Computed values

HSEsol gives Y7MoSi8O28 (#1) a formation energy of -3.30 eV per atom.
r²SCAN predicts that ScTaCo2Sb2 (#122) has a formation energy of -0.59 eV per atom.
r²SCAN gives Ac2MgGeO6 (#148) a formation energy of -3.12 eV per atom.
r2SCAN+rVV10 gives RbTe2Se (#160) a formation energy of -0.38 eV per atom.
PBEsol gives CsPtCu5P2 (#123) a formation energy of -0.22 eV per atom.
r²SCAN gives YAlSi (#63) a formation energy of -0.67 eV per atom.
r²SCAN predicts that epsilon-NiIn has a formation energy of -0.22 eV per atom. In experiments on NiIn (P6/mmm), the formation enthalpy is -47.3 kJ/mol (at 298 K).
r²SCAN gives L12 MgAg3 a formation energy of -0.12 eV per atom.
r²SCAN gives Mn3Rh2AuHg2 (Pmm2) a formation energy of -0.25 eV per atom.
r²SCAN predicts that Yb6Cu22Zn (#71) has a formation energy of -0.15 eV per atom.
r²SCAN predicts that SnSi2O6 (#5) has a formation energy of -2.49 eV per atom.
r2SCAN+rVV10 predicts that InSbSe3 (R-3) has a formation energy of -0.39 eV per atom.